At the PBE+D3 level, a 2D sheet of In3GaS4 (+0.5% biaxial strain in its plane) (remark: doubtful) shows an ionization potential of 6.33 eV.
According to DFT-r2SCAN, La2Mn2O3Se2 in I4/mmm, no. 139 (-2% uniaxial strain along [100]) has a c of 19.31 Å, a calculated density of 6.129 g/cc, a ⟨dNN⟩ of 2.344 Å, a shortest Mn–X distance (X in the first shell) of 2.014 Å, a longest Mn bond length in the first coordination shell of 2.068 Å and a ⟨ε⊥⟩ of 0.732 %. In the lab, unstrained La2Mn2O3Se2 (I4/mmm) shows a = 4.141, c = 18.859 Å (powder, 295 K, X-ray Rietveld refinement).
According to DFT (LDA), Ti2TaRu3 in P4/mmm, no. 123 has an atomic volume of 14.3 A^3/atom.
At the DFT-PBE level, Sc4IrPtGa2 in R-3m, no. 166 (-0.8% biaxial strain in the (0001) plane) shows a mean density of states in a window of roughly ±0.2 eV centred on EF of 0.484 states/eV per atom.
At the DFT-PBE level, InBPBi in Pmm2, no. 25 shows a calculated density of 6.482 g/cc, a ⟨dNN⟩ of 2.253 Å, a unit cell dimension a of 3.288 Å, a b lattice parameter of 4.134 Å, a c of 6.889 Å and a B-site bond length averaged over the 4 nearest neighbours of 2.222 Å.
At the mBJ level, Zr2PtNiSn2 in R3m, no. 160 shows a hole conductivity effective mass (directional harmonic mean) of 0.614 m0.
At the PET-OMat-S (machine-learned potential) level, WTiSi2 in R-3m (remark: without LO-TO splitting) shows a highest Γ-point phonon frequency of 382 1/cm.
According to DFT-PBEsol, SrInVO4 in I4mm, no. 107 has an atomic volume of 12.9 A^3/atom.
According to Stillinger-Weber (force field), CdHgSSe in R3m, no. 160 (at 1 GPa) has an atomic volume of 26.0 A^3/atom.
According to GFN1-xTB (tight binding), a 2D sheet of PtS2 has a calculated electronic band gap of 1.50 eV.
According to PET-OMat-S (machine-learned potential), RbLiSe2 in P63/mmc (remark: without LO-TO splitting) has a highest Γ-point phonon frequency of 222 1/cm.
At the DFT-PBE level, InAl3O6 in R-3, no. 148 (R-3 order with 50% unlike pairs) shows an atomic volume of 9.8 A^3/atom.
At the DFT-PBE level, Ga4PAs3 in Cm, no. 8 shows a unit cell dimension a of 13.33 Å, a b lattice parameter of 4.024 Å, a c of 6.961 Å, a calculated density of 4.829 g/cc, a ⟨dNN⟩ of 2.437 Å and a ∠(a, c) of the conventional cell of 100.1 deg.
According to MACE-MPA-0 (machine-learned potential), Y2ScGaO6 in R3, no. 146 has an atomic volume of 13.0 A^3/atom.
According to r2SCANh, SrTiO3 in R3m, no. 160 (+2.25% biaxial strain in the (11-20) plane, other dimensions held) (remark: doubtful: the cells may differ in a second way, such as a distortion that only some of them made, so their differences needn't come from the stated change) has a calculated lowest direct band-gap energy E_dir of 4.151 eV. As measured, unstrained SrTiO3 (cubic perovskite, Pm-3m) has a smallest direct gap of 3.75 eV.
At the MACE-MPA-0 (machine-learned potential) level, La3YO6 in R-3 shows an atomic volume of 17.8 A^3/atom.